{"compound": "hexagonal Ti2GaSi", "space_group": "P6_3/mmc", "method": "PET-OMAD-S (machine-learned potential)", "average volume per atom [Å³ per atom]": 16.5}
{"compound": "cubic Y4Ir7Si6", "space_group": "Im-3m", "method": "HSE", "average volume per atom [Å³ per atom]": 16.4}
{"compound": "monoclinic LiNaBi2Te4", "space_group": "P2/m", "method": "PET-MAD-S 1.6 (machine-learned potential)", "average volume per atom [Å³ per atom]": 31.5}
{"compound": "orthorhombic C3Si2", "space_group": "Imma", "method": "r²SCAN", "average volume per atom [Å³ per atom]": 9.6}
{"compound": "PtP", "space_group": "R-3m", "method": "r²SCAN", "average volume per atom [Å³ per atom]": 16.5}
{"compound": "LiHgSeH", "space_group": "R-3m", "method": "r²SCAN", "average volume per atom [Å³ per atom]": 18.6}
{"compound": "kyanite (Al2SiO5)", "system": "-2.4% uniaxial strain along [100]", "expt.": "unstrained Al2SiO5 (P-1): volume 9.17 Å³/atom (298 K, diffraction)", "method": "GGA-PBEsol", "average volume per atom [Å³ per atom]": 9.1}
{"compound": "tetragonal Al2SSe2", "space_group": "I4_1md", "system": "at 1 GPa", "method": "HSE", "average volume per atom [Å³ per atom]": 26.5}
{"compound": "Sr4Te3S", "space_group": "Pm-3m", "method": "PET-OMat-S (machine-learned potential)", "average volume per atom [Å³ per atom]": 35.7}
{"compound": "rhombohedral selenium", "space_group": "R-3m", "system": "at 8 GPa", "expt.": "Se (P21/c) at ambient pressure: volume 28.47 Å³/atom (173 K, diffraction)", "method": "vdW-DF3-opt1", "average volume per atom [Å³ per atom]": 20.5}
{"compound": "rhombohedral Si9C7", "space_group": "R3m", "system": "at 2 GPa", "method": "r2SCAN+rVV10", "average volume per atom [Å³ per atom]": 11.2}
{"compound": "LaCuGe", "space_group": "P-6m2", "system": "+1.5% biaxial strain in the (0001) plane", "method": "HSE", "average volume per atom [Å³ per atom]": 22.7}